GW (G0W0@PBEsol) run on InGaN2 (P3m1), -3% uniaxial strain along [0001], other dimensions held finished: theoretical Eg^dir = 1.342 eV [measured: In0.5Ga0.5N (alloy, wurtzite, P63mc): band gap = 1.75 eV (film, 295 K, optical absorption)]
HSE06 run on CoIr3Sb4Te4 (R3) finished: E_form = -0.50 eV atom⁻¹